Computed values

crystal; space group; system; method; result; observed
Ba2ScSbO6; Fm-3m, no. 225; -; DFT (r2SCAN); "D_calc 6.42 g/cm^3; energy above the convex hull of competing phases -126 meV atom⁻¹; atomization energy per atom 5.72 eV per atom"; Ba2ScSbO6 (tetragonal): density = 6.54 g/cm³
LuWN2; P-1, no. 2; temperature: 300, grain: 20; r²SCAN+rVV10; κph ∥ c (300 K, BTE, r2SCAN) 14.23 W m-1 K-1; -
Al2SeS; P3m1, no. 156; -; an independent-particle absorption spectrum (r²SCAN, shifted to HSE06's gap); "calculated absorption onset relative to the band gap 0.08 eV; optical birefringence at 589 nm 0.730; n(589 nm) 4.36"; -
LiScGeO4; Pnma; (301) surface; r²SCAN+U; surface energy σ 1.23 J m-2; -
CuAsSe; Pnma, no. 62; -; r²SCAN+rVV10; magnetic moment 0.00 μB/atom; -
YTaC2; R-3m; -; DFT (r2SCAN); magnetic moment 0.00 μB/atom; -
Y2CuGe; Amm2, no. 38; -; DFT (r2SCAN); "D_calc 5.77 g/cm^3; energy above the convex hull of competing phases 37 meV atom⁻¹; atomization energy per atom 4.66 eV per atom; density of states at the Fermi level 0.50 per eV per atom"; -
HfGeO4; I41/a; -; r²SCAN, quasi-harmonic to first order; "average linear CTE at 300 K (r2SCAN) 4.7 10⁻⁶/K; average linear thermal expansion coefficient from 300 to 1000 K calculated with r2SCAN 6.0 10⁻⁶/K; Grüneisen γ (300 K, r²SCAN) 1.13; r2SCAN thermal pressure coefficient at 300 K 3.22 MPa/K; r2SCAN lattice thermal expansion coefficient (1/a)(da/dT) at 300 K 3.4 10⁻⁶/K; linear thermal expansion coefficient along the b axis at 300 K (r2SCAN) 3.4 10⁻⁶/K"; -
CaCuGe2; Cmcm, no. 63; (111) surface; DFT (r2SCAN); electron work function 3.69 eV; -
Na3Pd2O4; Cmcm; -; DFT (r2SCAN); calculated energy band gap 0.14 eV; -
LaCrSe3; Pnma, no. 62; (101) surface; r²SCAN+rVV10; VBM depth below vacuum 5.31 eV; -
Hf3Ag4; I4/mmm, no. 139; -; DFT (r2SCAN); "rigidity modulus 55 GPa; elastic modulus 144 GPa"; -
Rb2NiO2; I4/mmm; -; r²SCAN+U; "maximum local moment m_max 1.35 μB; Js 0.00 T; min(E_non-FM) − EFM -4 meV per magnetic atom"; -
SrGeF6; R-3; -; r²SCAN+rVV10; E_form -3.34 eV per atom; -
YBiO3; R3c, no. 161; -; DD-RSH-CAM with spin-orbit coupling; calculated energy band gap 4.68 eV; YBiO3 (defective fluorite-type cubic, Fm-3m): smallest direct gap = 3.6 eV (film, spectroscopic ellipsometry and optical transmission)
HfSnO4; P2/c, no. 13; -; DFT (r2SCAN); "ion-clamped dielectric constant 4.23; lowest optical phonon frequency 117 cm-1; highest Γ-point phonon frequency including LO–TO splitting 761 cm-1"; -
ScNiSn; Pnma; -; DFT (r2SCAN); "rigidity modulus 44 GPa; elastic modulus 115 GPa"; -
Ti2VC3; P-3m1; -; DFT (r2SCAN); cell volume per atom 9.7 Å³ per atom; -
Bi2Te3-type In2Te3; -; -; rev-vdW-DF2; E_form -0.24 eV per atom; In2Te3 (β, F-43m): formation enthalpy = -199 kJ/mol, or -0.412 eV/atom
Ti2NbSn; Cmcm, no. 63; -; DFT (r2SCAN); cell volume per atom 18.0 Å³ per atom; -
ZnGaON; Pmc21; -; hybrid DFT (HSE06); cell volume per atom 11.8 Å³ per atom; -
Ru7Ge; Cmmm; -; DFT (r2SCAN); cell volume per atom 13.7 Å³ per atom; -
BaGd2NiO5; Immm, no. 71; -; PBEsol, Reuss's bound at 300 K; bulk modulus in the Reuss approximation at 300 K calculated with the PBEsol functional 134.1 GPa; -
ZnGaPS; R3m, no. 160; -; AMSET without the carriers' screening of phonons (r²SCAN's bands fitted to HSE06's, with spin-orbit coupling); "μn at 900 K from AMSET 33 cm²/(V s); AMSET power factor at 900 K and optimal electron doping 40.5 μW/(cm K²); Seebeck coefficient calculated with AMSET at 900 K and an electron concentration of 10¹⁹ cm⁻³ -443 μV/K; peak dimensionless figure of merit for electron carriers at 900 K with an assumed phonon thermal conductivity κph 1.32; AMSET electron mobility along the second-best axis at 900 K 29 cm²/(V s); Fröhlich scattering rate for electrons in the pristine material at 900 K 114.2 per ps"; -
SrCu2Si2; I4/mmm, no. 139; (112) surface; DFT-PBEsol; electron work function 3.93 eV; -
Sc3Co2Ge3; Cmcm, no. 63; -; DFT (r2SCAN); cell volume per atom 16.5 Å³ per atom; volume = 16.76 Å³/atom (diffraction)
Ba3ZnO4; R-3c, no. 167; (10-14) surface; r²SCAN+rVV10; surface energy σ 0.83 J m-2; -
Ba3MgTl; Cmcm, no. 63; -; r²SCAN+rVV10; cell volume per atom 43.7 Å³ per atom; -
Cs2HgTe2; I4/mmm, no. 139; -; hybrid DFT (HSE06); calculated energy band gap 2.38 eV; -
Sc6MoO12; R-3, no. 148; -; DFT (r2SCAN); "D_calc 4.31 g/cm^3; energy above the convex hull of competing phases 9 meV atom⁻¹; atomization energy per atom 6.86 eV per atom"; -
SrZn2O3; Cmc21, no. 36; -; r²SCAN0, of the electrons alone, at long wavelengths; "birefringence 0.021; n 1.818"; -
WRh6Sn; P4/mmm, no. 123; (112) surface; DFT (r2SCAN); surface energy σ 2.13 J m-2; -